1. NaYSeTe [R3m]: PET-MAD-S 1.6+D3(BJ) (machine-learned potential) V/N 27.7 Å³/atom
2. Ba$_3$La [P$\bar{6}$m2]: DFT (r2SCAN) V/N 54.8 Å³/atom
3. Li$_7$TaO$_6$ [R3], ε$_{biax}$ = -1.5% in the (11$\bar{2}$0) plane: DFT (PBEsol) V/N 9.0 Å³/atom
4. LaAlSi [P$\bar{6}$m2]: AM05+SOC V/N 22.2 Å³/atom
5. Y$_6$InAgZn$_4$ [I4/mmm]: hybrid DFT (HSE06) V/N 23.9 Å³/atom
6. CsKGe$_2$F$_6$ [Pm]: N12 V/N 20.9 Å³/atom
7. Heusler HfCo2Sn [Fm-3m]: HISS V/N 15.4 Å³/atom; vs expt.: volume 15.03 Å³/atom (diffraction)
8. 3R-niobium diselenide, ε$_{biax}$ = +0.5% in the (0001) plane: r2SCAN+D3(BJ) V/N 22.2 Å³/atom; vs expt.: unstrained NbSe2 (R3m): volume 21.62 Å³/atom (diffraction)
9. indium oxide [R$\bar{3}$]: r2SCAN+D3(BJ)-ATM V/N 13.4 Å³/atom; vs expt.: In2O3 (R-3c): volume 12.61 Å³/atom (diffraction)
10. NaBiSTe [R3m]: DFT (r2SCAN) V/N 28.3 Å³/atom
11. ScTeBr [C2/m]: HSE06+D3(BJ) V/N 32.7 Å³/atom
12. KGeP [P3m1]: DFT (r2SCAN) V/N 25.2 Å³/atom
13. silver aluminum sulfide [P$\bar{4}$m2], 1 GPa: DFT (PBEsol) V/N 20.4 Å³/atom; vs expt.: AgAlS2 (P3m1) at ambient pressure: volume 18.14 Å³/atom (diffraction)
14. wurtz-kesterite copper zinc silicon sulfide: vdW-DF3-opt1 V/N 17.7 Å³/atom; vs expt.: Cu2ZnSiS4 (Pmn21): volume 18.26 Å³/atom (296 K, diffraction)
15. Zr6CuSn [Pm-3]: PET-OMat-S (machine-learned potential) V/N 21.3 Å³/atom
16. Y2TiMoO8 [I-4]: CHGNet 0.3.0+D3(BJ) (machine-learned potential) V/N 12.3 Å³/atom
17. Ga$_4$P$_3$As [R$\bar{3}$m]: SCAN+rVV10 V/N 17.2 Å³/atom
18. Li2AgSn [F-43m]: PET-OMAD-S (machine-learned potential) V/N 17.0 Å³/atom; vs expt.: volume 17.58 Å³/atom (diffraction)
19. ZrRhCoAl [F$\bar{4}$3m]: DFT (PBEsol) (remark: not the ground state) V/N 14.5 Å³/atom
20. In4NPAs2 [P-4m2]: GFN1-xTB (tight binding) V/N 24.2 Å³/atom
21. Ir$_4$GeSi [P4mm]: r2SCAN+rVV10 V/N 14.6 Å³/atom
22. orthorhombic copper germanium selenide, ε$_{biax}$ = -1% in the (010) plane: PET-OMat-S (machine-learned potential) V/N 22.0 Å³/atom; vs expt.: unstrained Cu2GeSe3 (Cc): volume 21.48 Å³/atom (293 K, diffraction)
23. CaAuZn$_2$Sn [Fmm2]: N12 V/N 20.9 Å³/atom
24. Hg$_4$Te$_3$Se [P$\bar{4}$3m]: DFT (r2SCAN) V/N 34.0 Å³/atom
25. PtTeSe [P3m1]: DFT (PBEsol) (remark: doubtful: it relaxed to a cell whose proportions differ from the given one's by over 8%) V/N 21.9 Å³/atom
26. Ga$_3$Ge [Fm$\bar{3}$m]: PET-OMat-S (machine-learned potential) V/N 19.3 Å³/atom
27. Be$_2$Zn$_3$CdSe$_2$S$_2$Te$_2$ [P1]: r2SCAN+SOC V/N 22.3 Å³/atom
28. WInO$_4$ [P2$_1$/c], under uniaxial strain of -3.6% in the [100] direction: hybrid DFT (HSE06) V/N 11.8 Å³/atom
29. In$_7$Pb$_2$ [P$\bar{3}$1m]: MS-PBEl V/N 27.4 Å³/atom
30. B$_6$PAs$_3$Sb$_2$ [P3m1]: GAM V/N 14.7 Å³/atom
31. MgHg$_2$ZnTe$_4$ [Pmm2]: hybrid DFT (HSE06) V/N 33.3 Å³/atom
32. Sr$_3$V$_2$O$_6$ [I4/mmm]: PET-OMat-S (machine-learned potential) V/N 14.6 Å³/atom